DFT results

Task: estimate the DFT-PBEsol result for Nb5Pd4As4 (I4/m).
Answer: volume 16 Å³/atom
Experimentally, Nb5Pd4As4 (I4/m) has a volume of 15.89 Å³/atom (diffraction).